CuAu-ordered AsGa2P, -4.5% biaxial strain in the (001) plane, other dimensions held | GFN1-xTB (tight binding) | strain energy per atom 46.31 meV/atom | average in-plane stress (tensile positive) -8.028 GPa
BiMoP3W (Cm, no. 8) | PET-MAD-S 1.6 (machine-learned potential) (remark: without LO-TO splitting) | highest Γ-point phonon frequency 430 cm⁻¹
SiGe (Pmm2) | GFN1-xTB (tight binding) | average volume per atom 23.1 A^3/atom
Nb4S5Se3 (P3m1, no. 156) | PBE+D3(BJ) | ρ_calc 5.420 g/cm³ | mean distance to the closest neighbouring atom 2.508 Å | cell length a 3.345 Å | cell parameter along the c axis 24.30 Å | average distance from the Nb site to its 6 nearest neighbors 2.515 Å
tetragonal BaTiO3 (P4mm), at 4 GPa | GW (G0W0@PBE) | calculated bandgap energy 3.32 eV; vs observed: BaTiO3 (perovskite, P4mm) at ambient pressure: band gap 3.3 eV (approximate)
O8Si3Zr (Fmm2, no. 42), +3% biaxial strain in the (100) plane | PBEsol | average electron effective mass 0.88 m_0
Hf2SSeTe2 (P3m1, no. 156), P3m1 order with 30% unlike pairs | PET-OMat-S (machine-learned potential) (remark: doubtful: it includes the strain energy of another functional's geometry) | ΔH_f -1.11 eV per atom
PdPtSi2 (Pmn21, no. 31), -0.8% biaxial strain in the (001) plane | LDA | average volume per atom 14.4 A^3/atom
PtSi2Ti (Pmn21, no. 31), +0.75% biaxial strain in the (001) plane | PBEsol | electronic DOS in a window of about ±0.2 eV centered on the Fermi energy 0.440 states/eV per atom
GaInSe2 (P-6m2, no. 187) | PBE+D3(BJ) | bulk elastic modulus 29 GPa
lonsdaleite-type tin | PBEsol | cell length a 4.612 Å | cell parameter along the c axis 7.576 Å | ρ_calc 5.651 g/cm³ | mean distance to the closest neighbouring atom 2.826 Å | distance from tin to the closest atom in its first coordination shell 2.826 Å | longest Sn bond length in the first coordination shell 2.840 Å; vs observed: Sn (white (β), I41/amd): density 7.28 g/cm³ (298 K)
GePbRh6 (P-6m2, no. 187), +2.4% biaxial strain in the (0001) plane | SevenNet-0 (machine-learned potential) | strain energy per atom 10.03 meV/atom | average in-plane stress (tensile positive) 3.995 GPa
B2 RuTi (Pm-3m, no. 221), -1.6% biaxial strain in the (110) plane | r2SCAN | average volume per atom 14.1 A^3/atom; vs observed: unstrained RuTi (Pm-3m): volume 14.42 Å³/atom (diffraction)
Co2MnNi (Pmm2, no. 25) | PET-OMat-S (machine-learned potential) (remark: without LO-TO splitting) | highest Γ-point phonon frequency 265 cm⁻¹
BiHf2KO6 (Pmm2, no. 25), -3% uniaxial strain along [010] | SevenNet-0 (machine-learned potential) | average volume per atom 14.3 A^3/atom
NbReS4 (P-6m2, no. 187) | PBE (remark: doubtful: it includes the strain energy of another functional's geometry) | ΔH_f -0.73 eV per atom
NaCuO (I4/mmm), -4.5% biaxial strain in the (100) plane, other dimensions held | PBEsol+U | calculated bandgap energy 1.61 eV
AsNbSe4, sheet | PBEsol | average two-dimensional elastic modulus E_2D 49.54 N/m
GeO8Si2Sn (Immm, no. 71), at 12 GPa | PBEsol | average electron effective mass 0.34 m_0
Sc3InN4 (Pmmm) | PBEsol | average volume per atom 11.6 A^3/atom
galena (lead(II) sulfide), +1.2% shear strain between [001] and [110] | PBE (remark: without LO-TO splitting) | highest Γ-point phonon frequency 48 cm⁻¹; vs observed: unstrained PbS (Fm-3m): highest zone-centre phonon 65 cm⁻¹ (at 300 K)
bismuth telluride, isolated sheet | HSE06@PBE | calculated minimum vertical band gap 1.592 eV
rock-salt InAs (Fm-3m), +1.6% uniaxial strain along [110] | SCAN | electronic DOS in a window of about ±0.2 eV centered on the Fermi energy 0.534 states/eV per atom | ⟨v_F⟩ 8.443 10⁵ m/s
Al8Co3Cu3Ni2 (Pmm2, no. 25), at 5 GPa | LDA (remark: doubtful: the smearing may have much effect on the result) | maximum local spin moment 0.001 μB
InN4ScY2 (I-4m2, no. 119) | PET-MAD-S 1.6 (machine-learned potential) | wavenumber of the lowest-lying optical phonon at the Brillouin zone centre (negative if imaginary) 98.16 cm⁻¹
BaO3Re (Pm-3m, no. 221), +1.5% biaxial strain in the (111) plane | MACE-MPA-0 (machine-learned potential) | average volume per atom 13.7 A^3/atom
NbO6Pb2Ti (P4/mmm, no. 123) | WC | electronic DOS in a window of about ±0.2 eV centered on the Fermi energy 0.237 states/eV per atom
C2In2Mn3Ru3 (Pmmm, no. 47) | MACE-MPA-0 (machine-learned potential) (remark: not the ground state) | bulk elastic modulus 185 GPa
NbO8Ti2W (Immm, no. 71), +1.5% uniaxial strain along [100] | vdW-DF-cx | electronic DOS in a window of about ±0.4 eV centered on the Fermi energy 0.544 states/eV per atom | strain energy per atom 2.208 meV/atom | applied uniaxial stress (σ > 0 for tension) 3.865 GPa
rutile titanium dioxide (P42/mnm, no. 136), -1.5% biaxial strain in the (110) plane | Buckingham (force field) | strain energy per atom 8.725 meV/atom | average in-plane stress (tensile positive) -9.525 GPa
B20 GeRu (P213, no. 198) | PBEsol | average volume per atom 14.1 A^3/atom
Bi2In2Ni3 (C2/m, no. 12), +4.5% biaxial strain in the (100) plane, other dimensions held | optB88-vdW | electronic DOS in a window of about ±0.2 eV centered on the Fermi energy 0.624 states/eV per atom